Computed values

1. rhombohedral VW [R-3m, No. 166]: DFT-PBE (remark: doubtful: it includes the strain energy of another functional's geometry) formation enthalpy -0.1 eV atom⁻¹
2. monoclinic W2MoGeSi5 [Cm, No. 8]: DFT-PBE formation enthalpy -0.3 eV atom⁻¹
3. monoclinic HfZrTi2N4 [Cm, No. 8]: DFT-PBEsol formation enthalpy -1.9 eV atom⁻¹
4. tetragonal SnGeSeTe [P4/mmm, No. 123]: DFT-r2SCAN formation enthalpy -0.1 eV atom⁻¹
5. rhombohedral In3Ga4P2As5 [R3m, No. 160]: SCAN (remark: doubtful: it includes the strain energy of another functional's geometry) formation enthalpy -0.3 eV atom⁻¹
6. monoclinic Hf2N2O [P2, No. 3]: DFT-PBEsol formation enthalpy -2.3 eV atom⁻¹
7. trigonal NbPtS2Se2 [P3m1, No. 156]: rev-vdW-DF2 formation enthalpy -0.7 eV atom⁻¹
8. orthorhombic Pd2LiAg3H4 [Amm2, No. 38]: PET-OMat-S (machine-learned potential) formation enthalpy -0.1 eV atom⁻¹
9. HfSiO4 [P-421m]: DFT-r2SCAN formation enthalpy -3.2 eV atom⁻¹ [observed: HfSiO4 (I41/amd): formation enthalpy -2050 kJ/mol (powder, 298 K, drop solution calorimetry)]
10. tetragonal TaNbSe8 [P422, No. 89]: LAK formation enthalpy -0.5 eV atom⁻¹
11. trigonal PbMg5SeTe5 [P3m1, No. 156]: DFT-PBE formation enthalpy -0.8 eV atom⁻¹
12. orthorhombic RuW2NbO8 [Cmmm, No. 65]: DFT (LDA) formation enthalpy -2.3 eV atom⁻¹
13. TaCrN2 [P-3m1]: DFT-PBE formation enthalpy -0.7 eV atom⁻¹
14. HfTiSn2S8 [C2/m]: DFT-r2SCAN formation enthalpy -1.0 eV atom⁻¹
15. monoclinic Sc2CoIrO6 [C2/m, No. 12]: optB88-vdW (remark: doubtful: it includes the strain energy of another functional's geometry) formation enthalpy -2.3 eV atom⁻¹
16. trigonal Ta2Mo4CN5 [P3m1, No. 156]: PET-OMat-S (machine-learned potential) formation enthalpy -0.5 eV atom⁻¹
17. monoclinic SbPN2Cl4 [Cm, No. 8]: PBE+D3(BJ) formation enthalpy -0.4 eV atom⁻¹
18. BiGaO3 [Pm-3m]: DFT-r2SCAN formation enthalpy -1.5 eV atom⁻¹
19. monoclinic In5AlSb6 [Cm, No. 8]: LAK (remark: doubtful: it includes the strain energy of another functional's geometry) formation enthalpy -0.3 eV atom⁻¹
20. Ni4GeSi3 [Pm]: DFT-PBE formation enthalpy -0.4 eV atom⁻¹
21. hexagonal WPBr [P-6m2, No. 187]: rev-vdW-DF2 formation enthalpy 0.1 eV atom⁻¹
22. orthorhombic AlB5N6 [Amm2, No. 38]: revTPSS (remark: doubtful: it includes the strain energy of another functional's geometry) formation enthalpy -0.9 eV atom⁻¹
23. monoclinic Cu2CdZnO4 [Pm, No. 6]: PBE+D3 (remark: doubtful: it includes the strain energy of another functional's geometry) formation enthalpy -0.7 eV atom⁻¹
24. In2Ga3PAs4 [R3m]: SevenNet-l3i5+D3(BJ) (machine-learned potential) formation enthalpy -0.3 eV atom⁻¹
25. cubic NbW [Pm-3m, No. 221]: WC formation enthalpy -0.1 eV atom⁻¹
26. rhombohedral LuGa2AlO6 [R3, No. 146]: DFT-PBEsol formation enthalpy -2.7 eV atom⁻¹
27. monoclinic Re4S4SeTe3 [Pm, No. 6]: optB88-vdW (remark: doubtful: it includes the strain energy of another functional's geometry) formation enthalpy -0.2 eV atom⁻¹
28. hexagonal BP [P-6m2, No. 187]: MACE-MPA-0 (machine-learned potential) (remark: doubtful: it includes the strain energy of another functional's geometry) formation enthalpy 0.0 eV atom⁻¹ [observed: BP (cubic, F-43m): formation enthalpy -29 kcal/mol (295 K, from violet phosphorus)]
29. trigonal Cd3MgZn2O6 [P31m, No. 157]: DFT (LDA) formation enthalpy -1.7 eV atom⁻¹
30. In8P5As3 [Pm]: DFT-PBE formation enthalpy -0.2 eV atom⁻¹
31. Eu2NiMoO6 [Fm-3m]: PBE+U formation enthalpy -2.5 eV atom⁻¹
32. cubic Zr6Co8Ni8Ga7 [Fm-3m, No. 225]: DFT-PBE formation enthalpy -0.5 eV atom⁻¹